DFT results

compound, symmetry, system, method, result, measured
eulytine (Bi4Si3O12), -, "substitutional Pt impurity at the Bi site (PtBi), substituted fraction x = 1/8", HSE, lattice constant a 10.28 Å; mean distance from the doped site to its 3 nearest neighbours 2.017 Å; change in volume per atom -2.325 %, -
BaAuGa2, -, "(11-20) film, about 9 Å thick (on the ordered crystal's own axes)", GGA-PBEsol, lattice constant a 6.478 Å; lattice constant b 7.605 Å; mean distance to the nearest neighbour 2.789 Å; height between the outermost atoms 7.061 Å, -
MgY2AlN, P4/mmm, -, r²SCAN, lattice constant a 4.799 Å; lattice constant c 4.292 Å, -
tetragonal Rb3PdF5, "P4/mbm, #127", "substitutional O impurity at the F site (OF) (next to 4 Rb), substituted fraction x = 1/20", r²SCAN, lattice constant a 7.441 Å; lattice constant c 6.397 Å; mean distance from the doped site to its 4 nearest neighbours 2.787 Å; change in volume per atom 0.529 %, -
cubic NaBaIrH6, "F-43m, #216", "substitutional Ru impurity at the Ir site (RuIr), substituted fraction x = 1/4", r²SCAN, lattice constant a 7.795 Å; mean distance from the doped site to its 6 nearest neighbours 1.712 Å; change in volume per atom 0.399 %, -
hexagonal SrAgSi, "P63/mmc, #194", "substitutional As impurity at the Si site (AsSi), substituted fraction x = 1/8", r²SCAN, lattice constant a 4.366 Å; lattice constant c 9.165 Å; mean distance from the doped site to its 3 nearest neighbours 2.587 Å; change in volume per atom -0.196 %, -
cubic Ca2Rh6B, "Fm-3m, #225", -, r²SCAN, lattice constant a 8.137 Å, -
tetragonal TiSnTe4, "I-4, #82", "substitutional Se impurity at the Te site (SeTe), substituted fraction x = 1/32", HSE, lattice constant a 6.338 Å; lattice constant c 11.31 Å; mean distance from the doped site to its 2 nearest neighbours 2.481 Å; change in volume per atom -0.245 %, -
NaCaInF6, P3, -, HSE, lattice constant a 5.927 Å; lattice constant c 3.480 Å; density 4.578 g/cm³; mean distance to the nearest neighbour 2.256 Å; mean distance from Na to its 6 nearest neighbours 2.307 Å, -
monoclinic In6N2P3As, "Cm, #8", "substitutional Si impurity at the As site (SiAs), substituted fraction x = 1/4", r²SCAN, lattice constant a 6.874 Å; lattice constant b 11.93 Å; lattice constant c 6.909 Å; mean distance from the doped site to its 4 nearest neighbours 2.601 Å; change in volume per atom -0.064 %, -
tetragonal MgTl2SiSe4, "I-42m, #121", -, r²SCAN, lattice constant a 8.130 Å; lattice constant c 6.539 Å, -
V4N3, -, "thin (100)-oriented layer, around 8 Å in thickness", GGA-PBEsol, lattice constant a 4.035 Å; lattice constant b 7.948 Å; mean distance to the nearest neighbour 1.946 Å; height between the outermost atoms 6.432 Å, -
tetragonal CdHg2SeTe2, "I-4m2, #119", -, r²SCAN, lattice constant a 4.560 Å; lattice constant c 19.28 Å, -
Nb3B4, C2/m, "Na substituting for Nb (12-fold site), 1 in 15", r²SCAN, lattice constant a 4.573 Å; lattice constant b 14.07 Å; lattice constant c 3.134 Å; mean distance from the doped site to its 12 nearest neighbours 2.475 Å; change in volume per atom 0.306 %, -
hexagonal Sc2SbSe, "P-6m2, #187", -, r²SCAN, lattice constant a 4.009 Å; lattice constant c 6.728 Å; density 5.154 g/cm³; mean distance to the nearest neighbour 2.848 Å; shortest distance between two atoms 2.834 Å, -
AlB2-type TaB2, "P6/mmm, #191", "substitutional Te impurity at the B site (TeB), substituted fraction x = 1/16", r²SCAN, lattice constant a 3.176 Å; lattice constant c 3.508 Å; mean distance from the doped site to its 3 nearest neighbours 2.180 Å; change in volume per atom 12.11 %, -
4H-SiC, -, -, HSE, lattice constant a 3.073 Å; lattice constant c 10.06 Å; density 3.239 g/cm³; mean distance to the nearest neighbour 1.881 Å; mean distance from Si to its 4 nearest neighbours 1.883 Å, "a = 3.073, c = 10.053 Å (4H, 300 K, X-ray diffraction), density = 3.2 g/cm³ (4-layer polytype, ceramic, sintered, mixed 4H/6H, powder with 1.69 wt% O)"
orthorhombic CsLiHgSe2, "Cmme, #67", "substitutional Cu impurity at the Hg site (CuHg), substituted fraction x = 1/6", r²SCAN, lattice constant a 6.390 Å; lattice constant b 14.79 Å; lattice constant c 6.397 Å; mean distance from the doped site to its 2 nearest neighbours 2.226 Å; change in volume per atom -1.943 %, -
monoclinic CaY2HfAs4, "P2/m, #10", "substitutional vanadium impurity at the Hf site, substituted fraction x = 1/4", r²SCAN, lattice constant a 6.954 Å; lattice constant b 4.044 Å; lattice constant c 7.047 Å; mean distance from the doped site to its 6 nearest neighbours 2.754 Å; change in volume per atom -0.469 %, -
ZrAg5, C2/m, "Li substituting for Ag (next to 12 Ag), 1 in 30", r²SCAN, lattice constant a 9.774 Å; lattice constant b 2.932 Å; lattice constant c 8.319 Å; mean distance from the doped site to its 12 nearest neighbours 2.902 Å; change in volume per atom -0.379 %, -
γ-Nb4N3, -, "substitutional Cr impurity at the Nb site (CrNb) (5-fold site), substituted fraction x = 1/20", r²SCAN, lattice constant a 4.381 Å; lattice constant c 8.615 Å; mean distance from the doped site to its 5 nearest neighbours 2.107 Å; change in volume per atom -0.690 %, -
hexagonal Sc5Si3, "P63/mcm, #193", "substitutional Ti impurity at the Sc site (TiSc) (8-fold site), substituted fraction x = 1/30", r²SCAN, lattice constant a 7.872 Å; lattice constant c 5.805 Å; mean distance from the doped site to its 8 nearest neighbours 2.778 Å; change in volume per atom -0.867 %, -
tetragonal FePd9Ag2, "P4/mmm, #123", "substitutional In impurity at the Ag site (InAg), substituted fraction x = 1/4", r²SCAN, lattice constant a 3.935 Å; lattice constant c 11.77 Å; mean distance from the doped site to its 12 nearest neighbours 2.810 Å; change in volume per atom 0.603 %, -
In5Ga3P3As5, Pmm2, -, r²SCAN, lattice constant a 4.142 Å; lattice constant b 8.277 Å; lattice constant c 11.77 Å, -
cubic CoNiCuSi, "F-43m, #216", -, GGA-PBEsol, lattice constant a 5.526 Å, -
B6As5Sb, Pm, -, r²SCAN, lattice constant a 5.969 Å; lattice constant b 3.437 Å; lattice constant c 8.423 Å, -
HfZr2PtAu2Al3, Amm2, "Ag substituting for Au, 25% Ag", r²SCAN, lattice constant a 4.111 Å; lattice constant b 11.67 Å; lattice constant c 6.800 Å; mean distance from the doped site to its 9 nearest neighbours 2.810 Å; change in volume per atom 0.119 %, -
tetragonal FeCo3Pt4, "I4/mmm, #139", -, r²SCAN, lattice constant a 5.405 Å; lattice constant c 7.437 Å, -
trigonal ordered TiPtSe2.5Te1.5, "P3m1, #156", "substitutional Bi impurity at the Te site (BiTe) (site 2 of 3), substituted fraction x = 1/9", rVV10, lattice constant a 3.846 Å; lattice constant c 22.90 Å; mean distance from the doped site to its 3 nearest neighbours 2.776 Å; change in volume per atom 0.099 %, -
orthorhombic Sc4CSe3, "Cmmm, #65", -, r²SCAN, lattice constant a 7.582 Å; lattice constant b 10.62 Å; lattice constant c 3.667 Å, -
stannite Cu2HgGeS4, -, -, r²SCAN, lattice constant a 5.509 Å; lattice constant c 10.49 Å, "a = 5.487, c = 10.542 Å (diffraction)"
tetragonal Co2B, "I4/mcm, #140", -, r²SCAN, lattice constant a 4.922 Å; lattice constant c 4.258 Å, "a = 5.014, c = 4.215 Å"